formula, symmetry, theory, mean atomic volume [Å³ per atom], experiment
periclase (MgO), -, PET-MAD-S 1.6 (machine-learned potential), 9.3, volume 9.34 Å³/atom (diffraction)
rhombohedral SnSi₃, R3m, PET-MAD-S 1.6 (machine-learned potential), 23.6, -